Calculations on galena (PbS) with DFT (PBEsol) yield a polycrystalline Poisson's ratio ν (Hill average) of 0.268, a polycrystalline longitudinal sound velocity of 3.668 km/s, a transverse wave speed c_T in a polycrystalline solid of 2.067 km/s and a Debye temperature from elastic constants of 231.9 K. In the lab, it shows a Poisson's ratio of 0.27 (295 K, Voigt-Reuss-Hill average of measured elastic constants), a longitudinal speed of sound of 3.77 km/s (galena, mean value for mineral), a transverse speed of sound of 1910 m/s (NaCl type) and a Debye temperature of 228 K.
With DFT (PBEsol), we obtain for fluorite CdF2 (at the lattice parameters of HgF2) a polycrystalline Poisson's ratio ν (Hill average) of 0.371, a polycrystalline longitudinal sound velocity of 4.069 km/s, a transverse wave speed c_T in a polycrystalline solid of 1.844 km/s and a Debye temperature from elastic constants of 255.5 K. In the lab, unstrained CdF2 (fluorite, Fm-3m) shows a Poisson's ratio of 0.36 (295 K, Hill average of single-crystal constants, ultrasonic pulse), a longitudinal speed of sound of 4.829 km/s (295 K, Hill average of single-crystal constants, ultrasonic pulse), a transverse speed of sound of 2.274 km/s (295 K, Hill average of single-crystal constants, ultrasonic pulse) and a Debye temperature of 328.5 K (calorimetric).
With DFT (PBEsol), we obtain for vacancy-ordered double perovskite Cs2WCl6 a polycrystalline Poisson's ratio ν (Hill average) of 0.280, a polycrystalline longitudinal sound velocity of 2.219 km/s, a transverse wave speed c_T in a polycrystalline solid of 1.226 km/s and a Debye temperature from elastic constants of 132.4 K.
With DFT (PBEsol), we obtain for zinc-blende AlAs (space group No. 216) a polycrystalline Poisson's ratio ν (Hill average) of 0.267, a Vickers hardness (empirical model) of 5.995 GPa, a polycrystalline longitudinal sound velocity of 5.807 km/s, a transverse wave speed c_T in a polycrystalline solid of 3.273 km/s and a Debye temperature from elastic constants of 382.1 K. Measurements on AlAs (F-43m) find a Poisson's ratio of 0.27, a Knoop hardness of 5 GPa, a longitudinal speed of sound of 5.7 km/s (approximate, derived from GaAs/AlAs superlattice line frequencies with elastic model, along growth axis, Raman folded acoustic phonons) and a Debye temperature of 416 K (single crystal).
Calculations on CsCl-type PdIn with DFT (PBEsol) yield a polycrystalline Poisson's ratio ν (Hill average) of 0.387, a polycrystalline longitudinal sound velocity of 4.114 km/s, a transverse wave speed c_T in a polycrystalline solid of 1.769 km/s, a Debye temperature from elastic constants of 230.9 K, an elastic tensor component C11 of 156.5 GPa and an elastic tensor component C12 of 127.2 GPa.
With DFT (PBEsol), we obtain for zinc-blende CdTe (-0.5% equibiaxial strain in (110)) a polycrystalline Poisson's ratio ν (Hill average) of 0.352, a polycrystalline longitudinal sound velocity of 3.247 km/s, a transverse wave speed c_T in a polycrystalline solid of 1.550 km/s and a Debye temperature from elastic constants of 159.9 K. In experiments on unstrained CdTe (F-43m), the Poisson's ratio is 0.4, the longitudinal speed of sound is 3.08 km/s and the Debye temperature is 158 K (from elastic constants, from measured elastic constants). In experiments on unstrained CdTe (zincblende, F-43m), the transverse speed of sound is 1.7 km/s (300 K).
Calculations on C15 ZrV2 with DFT (PBEsol) yield a polycrystalline Poisson's ratio ν (Hill average) of 0.456, a polycrystalline longitudinal sound velocity of 5.033 km/s, a transverse wave speed c_T in a polycrystalline solid of 1.439 km/s and a Debye temperature from elastic constants of 194.2 K. When it is measured, the Debye temperature is 230 K (from the room-temperature elastic constants, on a polycrystal).
With DFT (PBE), we obtain for rock-salt NaBr a polycrystalline Poisson's ratio ν (Hill average) of 0.257, a polycrystalline longitudinal sound velocity of 3.334 km/s, a transverse wave speed c_T in a polycrystalline solid of 1.907 km/s and a Debye temperature from elastic constants of 209.0 K. Experiment gives NaBr (Fm-3m) a Poisson's ratio of 0.27 (single crystal, 300 K, isotropic average of handbook single-crystal elastic constants), a longitudinal speed of sound of 3.33 km/s (NaCl structure, polycrystal, derived from elastic constants and density, VRH average), a transverse speed of sound of 1.89 km/s (at 298 K) and a Debye temperature of 224 K (NaCl structure, 298 K, from elastic constants).
With DFT (PBEsol), we obtain for PtK2 (space group No. 225) a polycrystalline Poisson's ratio ν (Hill average) of 0.298, a polycrystalline longitudinal sound velocity of 2.513 km/s, a transverse wave speed c_T in a polycrystalline solid of 1.347 km/s and a Debye temperature from elastic constants of 137.0 K.
Calculations on antifluorite Li2S (space group Fm-3m) (at 10 GPa) with DFT (PBEsol) yield a polycrystalline Poisson's ratio ν (Hill average) of 0.273, a polycrystalline longitudinal sound velocity of 8.167 km/s, a transverse wave speed c_T in a polycrystalline solid of 4.562 km/s and a Debye temperature from elastic constants of 648.0 K.
Calculations on cubic Mg2Sn with PET-OMAD-S (machine-learned potential) yield a polycrystalline Poisson's ratio ν (Hill average) of 0.292, a polycrystalline longitudinal sound velocity of 4.533 km/s, a transverse wave speed c_T in a polycrystalline solid of 2.455 km/s and a Debye temperature from elastic constants of 277.2 K. As measured, Mg2Sn (Fm-3m) has a Debye temperature of 240 K (300 K).
With DFT (PBEsol), we obtain for antifluorite Na2Te (at 6 gigapascals) a polycrystalline Poisson's ratio ν (Hill average) of 0.381, a polycrystalline longitudinal sound velocity of 4.006 km/s, a transverse wave speed c_T in a polycrystalline solid of 1.756 km/s and a Debye temperature from elastic constants of 198.8 K.
Calculations on zinc-blende ZnSe (space group No. 216) with DFT (LDA) yield a polycrystalline Poisson's ratio ν (Hill average) of 0.313, a polycrystalline longitudinal sound velocity of 4.521 km/s, a transverse wave speed c_T in a polycrystalline solid of 2.359 km/s and a Debye temperature from elastic constants of 282.3 K. Experiment gives it a Poisson's ratio of 0.28 (polycrystal, CVD), a longitudinal speed of sound of 4.27 km/s (298 K), a transverse speed of sound of 2.46 km/s and a Debye temperature of 271 K (calorimetric, extrapolated to 0 K).
Calculations on rock-salt RbCl with DFT (PBE) yield a polycrystalline Poisson's ratio ν (Hill average) of 0.272, a polycrystalline longitudinal sound velocity of 3.034 km/s, a transverse wave speed c_T in a polycrystalline solid of 1.698 km/s and a Debye temperature from elastic constants of 168.0 K. In experiments on RbCl (Fm-3m), the Poisson's ratio is 0.3 (polycrystal, 298 K), the longitudinal speed of sound is 3.07 km/s (rock salt, 300 K, Hill average of single-crystal elastic constants, ultrasonic pulse), the transverse speed of sound is 1.657 km/s (NaCl structure, polycrystal, derived from elastic constants and density, VRH average) and the Debye temperature is 165 K (calorimetric, limit T to 0 K).
Calculations on zinc-blende BeSe (-1.5% equibiaxial strain in (001)) with DFT (PBEsol) yield a polycrystalline Poisson's ratio ν (Hill average) of 0.235, a polycrystalline longitudinal sound velocity of 6.019 km/s, a transverse wave speed c_T in a polycrystalline solid of 3.543 km/s and a Debye temperature from elastic constants of 459.1 K.
Calculations on AlBNP (space group No. 156) (-0.5% axial strain in the [11-20] direction) with DFT (PBEsol) yield a polycrystalline Poisson's ratio ν (Hill average) of 0.227, a polycrystalline longitudinal sound velocity of 10.41 km/s, a transverse wave speed c_T in a polycrystalline solid of 6.188 km/s and a Debye temperature from elastic constants of 906.7 K.
With DFT (PBEsol), we obtain for HfPtSi (space group No. 216) (-1.2% equibiaxial strain in (001)) a polycrystalline Poisson's ratio ν (Hill average) of 0.326, a polycrystalline longitudinal sound velocity of 4.768 km/s, a transverse wave speed c_T in a polycrystalline solid of 2.423 km/s and a Debye temperature from elastic constants of 307.6 K.
Calculations on half-Heusler ZrCoSb with DFT (PBEsol) yield a polycrystalline Poisson's ratio ν (Hill average) of 0.262, a polycrystalline longitudinal sound velocity of 5.646 km/s, a transverse wave speed c_T in a polycrystalline solid of 3.205 km/s and a Debye temperature from elastic constants of 403.2 K. In the lab, ZrCoSb (F-43m) shows a longitudinal speed of sound of 5.545 km/s (polycrystal, 96% dense, ultrasonic pulse-echo), a transverse speed of sound of 3.134 km/s (quoted via Li et al. 2015) and a Debye temperature of 392 K (polycrystal, from elastic constants, from speeds of sound).
With DFT (PBEsol), we obtain for Mo (space group No. 229) a polycrystalline Poisson's ratio ν (Hill average) of 0.304, a polycrystalline longitudinal sound velocity of 6.582 km/s, a transverse wave speed c_T in a polycrystalline solid of 3.492 km/s and a Debye temperature from elastic constants of 467.4 K. In the lab, it shows a Poisson's ratio of 0.32, a longitudinal speed of sound of 6.48 km/s, a transverse speed of sound of 3.35 km/s (polycrystal, 295 K) and a Debye temperature of 450 K (bcc).
Calculations on rock-salt ScAs with DFT (PBEsol) yield a polycrystalline Poisson's ratio ν (Hill average) of 0.243, a polycrystalline longitudinal sound velocity of 5.826 km/s, a transverse wave speed c_T in a polycrystalline solid of 3.395 km/s and a Debye temperature from elastic constants of 414.0 K.
With DFT (PBEsol), we obtain for cubic BN (+2% equibiaxial strain in (001)) a polycrystalline Poisson's ratio ν (Hill average) of 0.106, a polycrystalline longitudinal sound velocity of 15.66 km/s, a transverse wave speed c_T in a polycrystalline solid of 10.39 km/s and a Debye temperature from elastic constants of 1858 K. Experiment gives unstrained BN (cubic, F-43m) a Poisson's ratio of 0.12 (polycrystal, 298 K). Experiment gives unstrained BN (zinc blende, F-43m) a longitudinal speed of sound of 16000 m/s (orientational average, inelastic X-ray scattering) and a transverse speed of sound of 11200 m/s, or 11.2 km/s (orientational average, inelastic X-ray scattering). Experiment gives unstrained BN (zincblende, F-43m) a Debye temperature of 1700 K (derived from infrared spectrum, infrared spectroscopy).
With DFT (LDA), we obtain for Pd3Pb (space group No. 221) a polycrystalline Poisson's ratio ν (Hill average) of 0.354, a polycrystalline longitudinal sound velocity of 4.318 km/s, a transverse wave speed c_T in a polycrystalline solid of 2.050 km/s and a Debye temperature from elastic constants of 272.4 K.
With DFT (PBE), we obtain for rock-salt CsF a polycrystalline Poisson's ratio ν (Hill average) of 0.295, a polycrystalline longitudinal sound velocity of 3.003 km/s, a transverse wave speed c_T in a polycrystalline solid of 1.619 km/s and a Debye temperature from elastic constants of 176.5 K. When CsF (Fm-3m) is measured, the Poisson's ratio is 0.323 (NaCl structure, polycrystal, 298 K, Voigt-Reuss-Hill average of single-crystal constants, from single-crystal elastic constants) and the Debye temperature is 245 K.
With DFT (PBEsol), we obtain for sulvanite-type Cu3TaTe4 a polycrystalline Poisson's ratio ν (Hill average) of 0.231, a polycrystalline longitudinal sound velocity of 3.058 km/s, a transverse wave speed c_T in a polycrystalline solid of 1.809 km/s and a Debye temperature from elastic constants of 203.5 K.